Simulation summary

| compound | symmetry | system | expt. | functional | remark | magnetic moment [Bohr magnetons per atom] |
|---|---|---|---|---|---|---|
| L10 FePt | - | - | net moment 1.7 μB/atom | RPBE | - | 1.68 |
| L10 MnGa | P4/mmm | +1.5% biaxial strain in the (001) plane | - | LAK | - | 1.55 |
| MgCoO2 | No. 166 | at a pressure of 6 GPa | - | vdW-DF2 | - | 0.75 |
| MgFe2O4 | No. 227 | using the MnFe2O4 cell parameters | unstrained MgFe2O4 (spinel, Fd-3m): saturation moment per atom 0.157 μB (extrapolated to 0 K) | GGA-PBE | - | 1.32 |
| CrMoCN | No. 160 | - | - | WC | - | 0.31 |
| La2MnTiO6 | No. 225 | - | - | GGA-PBE | - | 0.10 |
| WHf5Cr2N8 | No. 8 | - | - | GGA-PBEsol | not the ground state | 0.12 |
| VSeTe | - | sheet, +3% uniaxial strain in its plane, at right angles to a shortest lattice vector, other dimensions held | - | GGA-PBEsol | - | 0.30 |